Simulation summary

Q: What does EAM (force field) give for TiMo4 [I4/m]?
A: The volume is 15.9 Å³ per atom.

Q: What does AM05 give for NbMo5 intermetallic [Cmmm, No. 65]?
A: The volume is 15.6 Å³ per atom.

Task: estimate the GGA-PBEsol result for O6Si2Ti [C2, No. 5].
Answer: volume 14.7 Å³ per atom

Q: What does DFT-LDA give for BaO6Sb4 [P4/mmm, No. 123]?
A: The volume is 15.6 Å³ per atom.

Q: What does r²SCAN give for Ti4InGa intermetallic [C2/m, No. 12]?
A: The volume is 17.3 Å³ per atom.

Task: estimate the PET-OMat-S (machine-learned potential) result for Li2InNiF8 (lithium indium nickel fluoride) [Cmmm, No. 65].
Answer: volume 11.7 Å³ per atom

Q: What does MACE-MPA-0 (machine-learned potential) give for WRhNi2 intermetallic [I4/mmm, No. 139] (under biaxial strain of -1.5% in the (100) plane)?
A: The volume is 12.8 Å³ per atom.

Task: estimate the GGA-PBEsol result for Re3Pt12Cu intermetallic [P4/mmm, No. 123].
Answer: volume 14.7 Å³ per atom

Q: What does SevenNet-l3i5 (machine-learned potential) give for BaBrHSe [P6_3mc, No. 186]?
A: The volume is 33.3 Å³ per atom.

Q: What does TPSS give for PbCd2SSe2 [Imm2]?
A: The volume is 31.8 Å³ per atom.

In the lab, unstrained ZrGeO4 (I41/a) shows a volume of 10.41 Å³/atom (diffraction).
Task: estimate the rigid-ion Morse (force field) result for zirconium germanate [P4/nbm, No. 125] (under biaxial strain of -1% in the (001) plane).
Answer: volume 10.2 Å³ per atom

Q: What does GGA-PBEsol give for BCu2GaSe4 [Ama2, No. 40]?
A: The volume is 19.1 Å³ per atom.

Task: estimate the MACE-MPA-0 (machine-learned potential) result for Pt4Cu3AgAs8 (platinum copper silver arsenide) [P-3m1, No. 164].
Answer: volume 18.2 Å³ per atom

In the lab, YF3 (Pnma) shows a volume of 11.96 Å³/atom (diffraction).
Q: What does GGA-PBEsol give for YF3 [P63/mmc]?
A: The volume is 11.4 Å³ per atom.

Task: estimate the r2SCAN+SOC result for Ta4Ga3Al intermetallic [Pmm2, No. 25].
Answer: volume 16.2 Å³ per atom

Task: estimate the rev-vdW-DF2 result for SnPt2SSe5 [P3m1].
Answer: volume 22.0 Å³ per atom

Task: estimate the GGA-PBEsol result for AsBaCdF [P4/nmm, No. 129].
Answer: volume 22.6 Å³ per atom

When C6H6N2O2S (P-1) is measured, the volume is 10.93 Å³/atom (293 K, diffraction).
Task: estimate the MACE-MPA-0+D3(BJ) (machine-learned potential) result for C6H6N2O2S [P-1, No. 2].
Answer: volume 11.3 Å³ per atom

Q: What does GGA-PBEsol give for Mg2SnSiN4 [I-4] (-4.5% biaxial strain in the (001) plane)?
A: The volume is 11.8 Å³ per atom.

Q: What does GGA-PBEsol give for Cr2GaC MAX phase [P63/mmc] (+3% uniaxial strain along [0001])?
A: The volume is 10.9 Å³ per atom.

Task: estimate the r²SCAN result for Rb2InGaAs2O [Cm].
Answer: volume 26.2 Å³ per atom

In experiments on C5FeO5 (C2/c), the volume is 16.01 Å³/atom (diffraction).
Q: What does HSE06+D3 give for C5FeO5 [C2/c]?
A: The volume is 15.9 Å³ per atom.

Q: What does GGA-PBEsol give for Cu6NbVTe8 (copper niobium vanadium telluride) [P-4m2, No. 115]?
A: The volume is 24.8 Å³ per atom.

Task: estimate the EAM (force field) result for Co3Ag4Cu intermetallic [P2/m, No. 10].
Answer: volume 14.4 Å³ per atom